formula & symmetry & system & method & remark & result & experiment \\
\hline
CuRh$_2$W & Pmmm & - & hybrid DFT (HSE06) & - & near-Fermi-level density of states (DOS, window half-width ≈ 0.2 eV) 0.390 states/eV per atom; Fermi-surface average of v$_F$ 7.583 10⁵ m/s; Hill-averaged shear modulus G$_H$ 123.4 GPa; E$_{Hill}$ 320.8 GPa; isotropic Poisson ratio (VRH) 0.299; longitudinal wave speed c$_L$ in a polycrystal 5.585 km s⁻¹ & - \\
Ba2ScAuO6 & Fm-3m & - & vdW-DF3-opt1 & - & Hill-averaged shear modulus G$_H$ 88.05 GPa; E$_{Hill}$ 221.2 GPa; elastic constant C$_{11}$ 277.9 GPa; elastic constant C$_{12}$ 87.59 GPa; elastic constant C$_{44}$ 83.61 GPa & - \\
Hf4FeNi & P4/mmm & on the lattice of Ti4FeNi & DFT (PBEsol) & without LO-TO splitting & highest optical phonon frequency at Γ 246 cm⁻¹ & - \\
Al$_5$Rh & P$\bar{6}$2m & - & DFT (r2SCAN) & - & calculated density 4.422 g cm⁻³; nearest-neighbor distance averaged over all atoms 2.712 angstrom; lattice parameter a 4.803 angstrom; cell length c 4.469 angstrom; ⟨d⟩ from the Rh site to its 12 NNs 2.745 angstrom & - \\
Ni$_2$TiP$_2$ & P$\bar{3}$m1 & - & DFT (PBEsol) & - & bulk modulus K 175 GPa & - \\
AlGaN2 & R3m & +1.6% biaxial strain in the (0001) plane & DFT (PBEsol) & - & low-frequency dielectric constant 9.8 & - \\
Zn$_2$AuTi & F$\bar{4}$3m & - & HSE12 & - & computed bandgap energy 0.00 eV & - \\
PdGe$_2$TeS$_4$Se & P1 & - & HSE06+D3(BJ) & - & computed minimum direct band gap 1.327 eV & - \\
Cd$_2$Rh$_3$Sb & P$\bar{3}$m1 & - & r2SCAN-L & doubtful: it includes the strain energy of another functional's geometry & ΔH$_f$ -0.25 eV per atom & - \\
Si$_5$Sn & I$\bar{4}$m2 & - & hybrid DFT (HSE06) & - & computed bandgap energy 0.87 eV & - \\
Al4N2PAs & I-4 & - & hybrid DFT (HSE06) & - & V/N 15.0 Å³ per atom & - \\
Au$_3$AgBr$_3$I & Cm & - & hybrid DFT (HSE06) & - & lowest optical phonon frequency at Γ (imaginary shown as negative) 14.60 cm⁻¹ & - \\
In$_2$CoSr & Cmcm & - & DFT (r2SCAN) & - & ΔH$_f$ -0.15 eV per atom & - \\
Cd$_3$MgSeTe$_3$ & P3m1 & under uniaxial strain of -0.75% in the [11$\bar{2}$0] direction & PET-MAD-S 1.6 (machine-learned potential) & - & V/N 33.2 Å³ per atom & - \\
RbAu2PSe4 & I222 & - & DFT (PBEsol) & without LO-TO splitting & highest optical phonon frequency at Γ 409 cm⁻¹ & - \\
NbLaBa$_2$O$_6$ & C2/m & [100] axis strained by +2%, remaining dimensions unchanged & DFT (PBEsol) & without LO-TO splitting & highest optical phonon frequency at Γ 739 cm⁻¹ & - \\
ZnTa$_2$O$_6$ (zinc tantalate) & Imm2 & - & AM05 & - & hole conductivity effective mass (directional harmonic mean) 1.562 m_e & - \\
Al$_5$Ti$_3$ & P4/mmm & - & hybrid DFT (HSE06) & - & ΔH$_f$ -0.33 eV per atom & - \\
ordered Ba$_{0.5}$Ca$_{0.5}$S & R$\bar{3}$m & +1.6% (0001) biaxial strain & DFT (PBEsol) & - & strain energy per atom 3.425 meV/atom; direction-averaged in-plane stress σ$_{ip}$ (positive for tension) 1.326 GPa & - \\
A-type yttria & P$\bar{3}$m1 & under uniaxial strain of +1.5% in the [1$\bar{1}$00] direction & DFT (PBEsol) & without LO-TO splitting & highest optical phonon frequency at Γ 507 cm⁻¹ & unstrained Y2O3 (Ia-3): highest zone-centre phonon 592 cm⁻¹ (powder, Raman) \\
CmPt2 & Fd-3m & - & optB86b-vdW & doubtful: it includes the strain energy of another functional's geometry & ΔH$_f$ -1.05 eV per atom & - \\
Al$_4$Cu$_2$MoNb & P$\bar{4}$m2 & - & r2SCAN+SOC & - & computed bandgap energy 0.00 eV & - \\
AuAsSe & Cm & fixed AuAsTe cell & MS2 & - & near-Fermi-level density of states (DOS, window half-width ≈ 0.2 eV) 0.243 states/eV per atom & - \\
SrAuZn2Sn & Imm2 & - & hybrid DFT (HSE06) & - & computed bandgap energy 0.00 eV & - \\